Simulation summary

[LDA] MgSn₃O₄ in P4mm: calculated E_g^dir = 1.796 eV
[HISS+SOC] Ti₄AuZn₃ in P4/mmm: DOS within ~0.2 eV of E_F = 0.603 states/eV per atom
[HSE06+D3] C6H3F3 in C2/c, at 1 GPa (remark: doubtful): directional harmonic mean hole mass ⟨1/m_h*⟩⁻¹ = 3.932 m0
[r2SCAN] YScAu₂Cd₂ in P4/mmm, +1.5% equibiaxial strain in (110): DOS within ~0.2 eV of E_F = 0.447 states/eV per atom, ΔE vs. the undeformed cell = 4.571 meV per atom, average in-plane stress (σ_xx + σ_yy)/2 (tensile > 0) = 2.459 GPa
[PET-OMAD-S (machine-learned potential)] Mg₃STe₂ in P3m1: softest optical mode frequency at q = 0 (negative if unstable) = 22.12 cm^-1
[r²SCANh] SnIBr₂ in C2/m, -3% equibiaxial strain in (001), other strain components zero: calculated VBM–CBM gap = 2.90 eV
[rVV10] CuNCO in Cm (remark: doubtful): directional harmonic mean hole mass ⟨1/m_h*⟩⁻¹ = 5.176 m0
[r²SCAN-L] Sr2LaSnO in P4/mmm: calculated VBM–CBM gap = 0.00 eV
[PBEsol] SrAgAuSiTe₃Se in P1: formation enthalpy = -0.50 eV per atom
[PBEsol] SnSi7C2 in Cm, +1.6% biaxial strain in the (001) plane, other dimensions held: calculated VBM–CBM gap = 0.00 eV
[HSE06] LaNiO₂ in R3̄m (remark: doubtful: the run may have ended in a false, metastable or unconverged electronic or spin state): calculated VBM–CBM gap = 0.00 eV
[PBEsol] BaP₂HfO₆ in R3̄: softest optical mode frequency at q = 0 (negative if unstable) = 83.04 cm^-1, mean clamped-ion dielectric constant = 4.229, directionally averaged long-wavelength refractive index = 2.056, n_e − n_o = -0.111
[PET-OMat-S (machine-learned potential)] Au₃Mg₄ in I4/mmm, +3.6% equibiaxial strain in (110): volume = 19.9 Å³/atom
[PBEsol] MgZnNa4Si2Se8 in Amm2, at 3 GPa: volume = 24.7 Å³/atom
[r2SCAN] HfZrCo2Ni2Zn2 in P-4m2: DOS within ~0.2 eV of E_F = 0.722 states/eV per atom
[r2SCAN] In4PAsSb2 in I-42m: formation enthalpy = -0.28 eV per atom
[evGW0@PBEsol] Al2GeSe in I-42d, at 4 GPa: calculated VBM–CBM gap = 1.72 eV
[PET-MAD-S 1.6 (machine-learned potential)] Ag3GeF7 in R3m: softest optical mode frequency at q = 0 (negative if unstable) = 50.35 cm^-1
[r²SCAN+D3(BJ)] C14H22Cl2Cu2N4O2 in P-1 (remark: doubtful: two programs disagree under rVV10): a-axis length = 4.160 Å
[r2SCAN] beta-MoB₂ in R3̄m: volume = 9.1 Å³/atom; vs expt.: MoB2 (P6/mmm): volume = 8.27 Å³/atom (diffraction)
[r2SCAN] Ag₆Cu₂Zn in Fmmm: DOS within ~0.2 eV of E_F = 0.271 states/eV per atom
[SOGGA] MoRh in Cmmm: formation enthalpy = -0.12 eV per atom
[PBEsol+SOC] TaMn₂In in P4/mmm: net spin moment = 0.68 μB per atom
[r2SCAN] Sc₃As₂Se in P3̄m1, constrained to the Sc₃As₂S lattice: DOS within ~0.2 eV of E_F = 0.269 states/eV per atom, VRH shear modulus G = 67.39 GPa, E_Hill = 166.9 GPa, C11 = 192.0 GPa, C12 = 56.55 GPa, C13 = 72.54 GPa
[r²SCAN+D3(BJ)] TaPtTe5 in Cmcm, -1.5% biaxial strain in the (010) plane: volume = 27.4 Å³/atom
[PBEsol] δ′-Ti₂N: volume = 12.3 Å³/atom; vs expt.: volume = 12.58 Å³/atom (diffraction)
[PBEsol] RuRhCo₆ in Pmm2, +2% equibiaxial strain in (001): DOS within ~0.2 eV of E_F = 1.165 states/eV per atom, DOS spin polarization near E_F = -14.96 %, largest local spin magnetic moment μ_spin = 1.670 Bohr magnetons, average in-plane stress (σ_xx + σ_yy)/2 (tensile > 0) = 8.372 GPa
[r2SCAN] Ti₃Ru in Fm3̄m, under 2.5 GPa: volume = 15.5 Å³/atom
[LDA] Mo₂CoPtAl₈ in R3, -4.5% equibiaxial strain in (101̄0): DOS within ~0.4 eV of E_F = 0.396 states/eV per atom
[r²SCAN+rVV10] cubic Laves phase TaCo₂: volume = 12.7 Å³/atom; vs expt.: volume = 12.59 Å³/atom (diffraction)
[RS-DDH] HgZn₄S₃Se₂ in Imm2: calculated E_g^dir = 1.887 eV
[r2SCAN] ScMn₂B₆ in Immm: D_calc = 4.686 g/cc, ⟨d_NN⟩ = 1.887 Å, a-axis length = 3.036 Å, lattice parameter b = 6.236 Å, cell length c = 8.224 Å, mean Sc-site bond distance (CN = 26) = 2.951 Å